Computed values

When BaAg2Sn3 in P6/mmm is calculated with r2SCAN+SOC, the volume per atom is 27 Å^3/atom.
We ran DFT (PBEsol) on CoPd5 in Cmmm and found that its volume per atom is 14 Å^3/atom.
We ran r2SCAN meta-GGA on TaMo$_3$ in Fm$\bar{3}$m, cubic and found that its bulk modulus B is 258 GPa.
We ran DFT-LDA on V$_2$CrMn in P4/mmm, tetragonal and found that its computed bandgap energy is 0.0 eV.
Measurements on WSe2 (2H, P63/mmc) at ambient pressure find a band gap of 1.2 eV. When WSe$_2$ in P$\bar{6}$m2, hexagonal (P = 0.5 GPa) is calculated with HSEsol, the computed bandgap energy is 1.5 eV.
We ran r2SCAN meta-GGA on LiAg$_2$MoO$_3$F$_3$ in R3, rhombohedral and found that its ΔH$_f$ is -2.0 eV/atom.
When LiLa2RuO6 in P21/c (+2.4% biaxial strain in the (001) plane) is calculated with TM, the net magnetic moment μ is 0.3 μB per atom.
When ScNbRu in Pmmm, orthorhombic is calculated with DFT-LDA, the DOS within ~0.4 eV of E$_F$ is 0.832 states/eV per atom.
When Fe$_7$Ga in I4/mmm, tetragonal is calculated with TASK, the net magnetic moment μ is 2.4 μB per atom.
We ran TASK on Sc2ZrPd in P4/mmm (-1% biaxial strain in the (001) plane) and found that its computed bandgap energy is 0.0 eV.
We ran mTASK on K2Li2RhO4 in C2/m and found that its maximum local spin moment is 0.631 Bohr magnetons.
As measured, C4H5N3O2 (P1) at ambient pressure has a volume of 9.69 Å³/atom (105 K, diffraction). We ran PET-MAD-S 1.6+D3(BJ) (machine-learned potential) on C$_4$H$_5$N$_3$O$_2$ in P1, triclinic (P = 4 GPa) (remark: doubtful: it relaxed to a cell whose proportions differ from the given one's by over 8%) and found that its volume per atom is 8 Å^3/atom.